MgSnZnSe3 in P3m1
functional: PET-OMat-S (machine-learned potential)
cell volume per atom: 22.7 A^3/atom

LiYbAu$_2$P$_2$ in P$\bar{3}$m1
functional: PBEsol
cell volume per atom: 17.3 A^3/atom

In2TiSe3 in P21/m
functional: rev-vdW-DF2
cell volume per atom: 24.9 A^3/atom

Zr$_3$Rh$_2$PdAl$_3$ in P$\bar{6}$2m
functional: PET-OMat-S (machine-learned potential)
cell volume per atom: 17.5 A^3/atom

LaNiO$_3$ in Imma
functional: r2SCAN
cell volume per atom: 11.1 A^3/atom
experimental value: LaNiO3 (R-3c): volume = 11.25 Å³/atom (diffraction)

AgHgSI in Pmma, +2.4% biaxial strain in the (001) plane
functional: r2SCAN
cell volume per atom: 30.2 A^3/atom
experimental value: unstrained AgHgSI (Pmma): volume = 29.06 Å³/atom (diffraction)

Lu$_4$GeAsSe$_2$ in P2/m
functional: r2SCAN
cell volume per atom: 23.0 A^3/atom

MgPb$_3$Se$_2$Te$_2$ in R3m
functional: PBEsol
cell volume per atom: 28.9 A^3/atom